Calculated properties

- Al3PAs2 in Cc, (010) surface, 11.9 Å film: SCAN (remark: doubtful: it includes the strain energy of another functional's geometry) surface energy 0.97 J/m2
- GeSi4 in R-3m, B substituting for Si (site 3 of 4), 1 in 32: DFT (r2SCAN) substitution energy 1.01 eV
- SiGeO4 in Pnc2: hybrid DFT (HSE06) theoretical band gap 5.44 eV
- ordered SrZr0.5Ti0.5O3 in No. 87, neutral Zr-on-Ti antisite (Zr_Ti), 40-site supercell: DFT-PBE theoretical widest gap near the Fermi level 2.898 eV, theoretical gap between filled and empty levels 2.898 eV
- LaNbGe3 in P63/mmc: DFT-PBEsol density 7.390 g/cm³, mean distance to the nearest neighbour 2.692 Å, lattice constant a 6.356 Å, lattice constant c 5.777 Å, mean distance from Nb to its 6 nearest neighbours 2.633 Å
- NiHf6Sb2 in No. 189, Bi at the Sb position (Bi_Sb), doped with 16.7% bismuth: DFT-PBEsol lattice constant a 7.642 Å, lattice constant c 3.576 Å, mean distance from the doped site to its 9 nearest neighbours 2.985 Å, change in volume per atom 0.608 %
- alpha-thorium silicate(110) slab, 7.6 Å thin film: HSEsol ionization potential 8.07 eV
- ordered Ta0.5Nb0.5SSe in No. 8: rev-vdW-DF2 volume 21.0 Å³/atom
- Ti (titanium), (10-10) thin film, ~11 Å thick, outermost Ti replaced by Nb: DFT-PBE density of states within about 0.2 eV of the Fermi level 1.323 states/eV per atom
- arsenolamprite (arsenic), two-dimensional (2D) nanosheet, 4-layer: DFT (LDA) work function 4.36 eV [experimental value: As (R-3m): work function 4.79 eV (photoelectric)]
- Ti6GaPb in P-6m2, neutral Pb-on-Ti antisite (site 2 of 2), 24-atom cell: DFT-PBE mean outward shift of the defect site's first shell of neighbours 0.060 Å, largest shift of a host atom 0.150 Å
- TiN (titanium nitride), (110) surface plane, 8.9 Å thin film: DFT-PBEsol density of states within about 0.2 eV of the Fermi level 0.377 states/eV per atom
- TiNb(100) slab in No. 65, 8.1 Å thin film: DFT-PBEsol density of states within about 0.2 eV of the Fermi level 1.313 states/eV per atom
- cubic zirconium nitride(001) slab, 13.7 Å thin film: DFT-PBEsol surface energy 1.59 J/m2
- L12 Ni3Fe(111) slab, 4.0 Å thin film: DFT (r2SCAN) (remark: doubtful) density of states at the Fermi level 0.911 states/eV per atom
- RuWO4 in No. 113, neutral vacant O site (Va_O) (next to 1 Ru and 2 W), 24-atom supercell, elemental reference states: vdW-DF2 (remark: doubtful: it includes the strain energy of another functional's geometry) formation energy 4.25 eV
- MnS (manganese sulfide) in No. 166: DFT (r2SCAN) largest spin moment on one atom 4.343 μB [experimental value: MnS (α, Fm-3m): ordered moment 5 μB (for Mn, 4.2 K)]
- rhombohedral sodium niobate(11-20) slab in No. 161, 11.0 Å thin film: PBE0@PBE theoretical smallest direct gap 5.203 eV [experimental value: bulk NaNbO3 (Pbcm): smallest direct gap 4.45 eV (295 K, spectroscopic ellipsometry)]
- AlIn2As3(100) slab in No. 119, 4.3 Å thin film: DFT-PBE surface energy 0.43 J/m2
- HgPbS2(11-20) slab in No. 160, 8.2 Å thin film: LAK ionization potential 5.41 eV
- MgZn2O3 in P21, neutral Zn vacancy (site 2 of 2), 24-atom cell, from the pure elements: DFT-PBE formation energy 5.45 eV
- Fe4Ni, (100) film, about 12 Å thick ({211} on the underlying cubic axes): DFT-PBEsol density of states within about 0.2 eV of the Fermi level 1.126 states/eV per atom, spin polarisation near the Fermi level -41.15 %, largest spin moment on one atom 2.736 μB
- GaLu3O6 in No. 148, neutral vacant O site (Va_O) (site 1 of 2), 40-atom supercell, elemental reference states: r²SCAN+rVV10 formation energy 6.39 eV
- ordered In0.6Ga0.4As(11-20) slab in No. 8, 4.2 Å thin film: WC (remark: doubtful: it includes the strain energy of another functional's geometry) surface energy 0.47 J/m2
- In2AlGa3N6(10-10) slab in No. 157, 9.9 Å thin film: HSE06@PBE theoretical band gap 2.37 eV
- hcp scandium(0001) slab in No. 194, 15.3 Å thin film: DFT-PBEsol surface energy 1.40 J/m2
- ordered Sb2Se0.5Te2.5(010) slab in No. 12, 4.2 Å thin film: DFT-PBE electron affinity 3.56 eV
- B20 RuGe in P213, In substituting for Ge, 1 in 16: DFT-PBE theoretical gap between filled and empty levels 0.000 eV
- SrAl4 in I4/mmm: DFT-PBEsol lattice constant a 4.413 Å, lattice constant c 11.20 Å, density 2.979 g/cm³, mean distance to the nearest neighbour 2.780 Å, shortest distance between two atoms 2.592 Å [experimental value: a = 4.461, c = 11.209 Å, density 2.948 g/cm³ (X-ray density)]
- Ru3NiSi8 in No. 221: DFT (r2SCAN) formation energy -0.31 eV/atom
- Cu (copper), (110) surface plane, 18.9 Å thin film: PBE+D3(BJ) work function 4.33 eV [experimental value: work function 4.48 eV (fcc, single crystal, (110) face, photoemission)]
- LaIrGe3 in I4mm, In substituting for Ge (5-fold site), 1 in 15: PET-OMAD-S (machine-learned potential) substitution energy 0.73 eV